First-principles data

Compound & Space group & System & Theory & Remark & Result & measured \\
\hline
ScTeI & P3m1 & neutral Te-on-I antisite defect, 27-atom supercell & vdW-DF-C09 & doubtful & total spin moment per cell 0.002 μ_B; highest spin moment of any atom 0.001 μ_B & - \\
Sr$_2$Ag$_2$ZrSe$_4$S & Cm & - & HSE06 & - & mean atomic volume 24.9 Å³ per atom & - \\
AuAl intermetallic & P4/nmm & (110)-oriented surface, 10.0-Å-thick slab & r2SCAN+SOC & - & DOS within ~0.2 eV of E$_F$ 0.213 states/eV per atom & - \\
YInGeS$_4$ & P2$_1$ & substitutional Cl on the S site (site 1 of 4), on 1 of 16 sublattice sites & BLYP & - & total spin moment per cell 1 μ_B; highest spin moment of any atom 0.308 μ_B & - \\
magnesium cadmium oxide (MgCd$_2$O$_3$) & Cc & (010)-oriented surface, 10.4-Å-thick slab & r²SCAN & - & theoretical direct band gap 1.470 eV & - \\
ZrTaSi & I4/mmm & - & PET-OMat-S (machine-learned potential) & - & formation energy from the elements -0.71 eV/atom & - \\
Sr$_2$Pd$_2$Ga intermetallic & Fdd2 & (100)-oriented surface, 10.1-Å-thick slab & HSE06 & doubtful: it includes the strain energy of another functional's geometry & surface energy per unit area 0.85 J m-2 & - \\
LiCrGe$_2$O$_6$ & C2/c & (001)-oriented surface, 10.2-Å-thick slab & PBEsol+U & doubtful: it includes the strain energy of another functional's geometry & surface energy per unit area 1.16 J m-2 & - \\
Ta2WCu & P4/mmm & (110) surface, 6.9 Å film & PBEsol & - & surface energy per unit area 2.71 J m-2 & - \\
Zr$_{12}$S$_6$Se$_{17}$Cl & - & two-dimensional crystal & GFN1-xTB (tight binding) & - & theoretical maximum bandgap in the neighbourhood of the Fermi energy 0.847 eV; theoretical HOMO-LUMO gap 0.000 eV & - \\
calcium tantalum oxide (Ca$_3$TaO$_6$) & R$\bar{3}$ & neutral O interstitial, 40-atom supercell & r²SCAN & - & DOS within ~0.4 eV of E$_F$ 0.561 states/eV per atom & - \\
Ag$_3$Cu$_2$Al$_3$ intermetallic & R3m & - & r²SCAN & - & DOS within ~0.4 eV of E$_F$ 0.260 states/eV per atom & - \\
Rb2Se5 & C2/m & - & PET-OMat-S+D3(BJ) (machine-learned potential) & - & B$_0$ 20 GPa & - \\
platinum palladium silver boride (PtPdAgB) & R3m & neutral B-site vacancy, 28-atom host supercell, chemical potentials taken from the elemental phases & PBEsol & - & ΔE$_f$ 0.35 eV & - \\
NbSi$_3$C$_4$ & Pm & substitutional Ge on the C site (site 1 of 8), on 1 of 16 sublattice sites & LDA & doubtful: it includes the strain energy of another functional's geometry & substitution energy E$_{sub}$ 2.94 eV & - \\
strontium scandium gallium oxide (Sr$_2$ScGaO$_5$) & Cm & substitutional Pb on the Ga site, on 1 of 4 sublattice sites & r²SCAN & - & a 8.301 Å; lattice constant b 15.41 Å; length of lattice vector c 5.776 Å; mean dopant-site bond length (CN = 4) 2.195 Å; change in average atomic volume 3.187 % & - \\
hafnium telluride (HfTe$_5$) & Cmcm & - & rVV10 & - & a 4.060 Å; lattice constant b 14.72 Å; length of lattice vector c 13.86 Å & a = 3.964, b = 14.443, c = 13.684 Å (10 K, powder diffraction, on the paper's own axes) \\
ordered Ba$_2$CdAs$_{1.5}$P$_{0.5}$ & Cm & - & PBEsol+D3(BJ) & doubtful: it includes the strain energy of another functional's geometry & enthalpy of mixing ΔH$_{mix}$ from the Ibam end members Ba$_2$CdAs$_2$ and Ba$_2$CdP$_2$ 1.235 meV/atom & - \\
ordered Ba$_{0.5}$Sr$_{1.5}$Ca$_2$Bi$_2$S & Amm2 & - & HSE06 & - & enthalpy of mixing ΔH$_{mix}$ from the I4/mmm end members Sr$_2$Ca$_2$Bi$_2$S and Ba$_2$Ca$_2$Bi$_2$S 2.126 meV/atom & - \\
MgZrRhZn intermetallic & F$\bar{4}$3m & substitutional Cd on the Mg site, on 1 of 8 sublattice sites & PBEsol & - & DOS within ~0.4 eV of E$_F$ 0.649 states/eV per atom & - \\
ordered Ga$_{0.25}$Al$_{0.75}$P$_{0.5}$Sb$_{0.5}$ & Cm & - & AM05 & doubtful: it includes the strain energy of another functional's geometry & formation energy from the elements -0.25 eV/atom & - \\
perovskite LuGaO$_3$ & - & (100)-oriented surface, 8.3-Å-thick slab & MACE-MPA-0 (machine-learned potential) & - & surface energy per unit area 1.28 J m-2 & - \\
HfO2 & Pca21 & Mg substituting for Hf, 1 in 8 & r²SCAN & - & lowest photon energy hν with α ≥ 10 μm⁻¹ 0.838 eV; optical reflectance for 589 nm light 11.49 %; refractive index at 589 nm 1.968; extinction coefficient k at 589 nm 0.290; refractive index at 193 nm 2.692; extinction coefficient k at 193 nm 0.544 & - \\
ordered Ta$_{0.25}$Nb$_{0.75}$Fe$_2$ & R3m & substitutional Co on the Fe site (site 2 of 4), on 1 of 32 sublattice sites & SOGGA & doubtful: it includes the strain energy of another functional's geometry & substitution energy E$_{sub}$ 0.04 eV & - \\
AgHg$_2$BSe$_4$ & I$\bar{4}$ & substitutional Bi on the Hg site (site 1 of 2), on 1 of 8 sublattice sites & r²SCAN & - & a 5.928 Å; length of lattice vector c 11.28 Å; mean dopant-site bond length (CN = 4) 2.838 Å; change in average atomic volume 2.665 % & - \\
silver manganese fluoride (Ag$_2$MnF$_6$) & C2/m & - & PBEsol & - & a 5.453 Å; lattice constant b 9.183 Å; length of lattice vector c 4.846 Å & - \\
Sr$_4$Ca$_3$ intermetallic & I4/mmm & (101)-oriented surface, 9.1-Å-thick slab & r²SCAN & - & surface energy per unit area 0.44 J m-2 & - \\
NiCu3 & P-6m2 & (11-20) surface, 7.5 Å film & r²SCAN & - & DOS within ~0.2 eV of E$_F$ 0.497 states/eV per atom; spin polarization P close to the Fermi level -17.35 %; highest spin moment of any atom 0.653 μ_B & - \\
YSc2RhAl3Si2 & Amm2 & - & LDA & - & DOS within ~0.4 eV of E$_F$ 0.352 states/eV per atom & - \\
delafossite YCuO2 & R-3m & Hg substituting for Cu, 1 in 7 & PBEsol & - & substitution energy E$_{sub}$ 1.51 eV & - \\
Hg2ZnSTe2 & I-4m2 & (100) surface, 4.3 Å film & PET-OMAD-S+D3(BJ) (machine-learned potential) & - & surface energy per unit area 0.40 J m-2 & - \\
K$_2$AsPH$_2$ & P1 & - & HSE06 & doubtful: it includes the strain energy of another functional's geometry & enthalpy of mixing ΔH$_{mix}$ from the P1 end members KPH and KAsH 4.506 meV/atom & - \\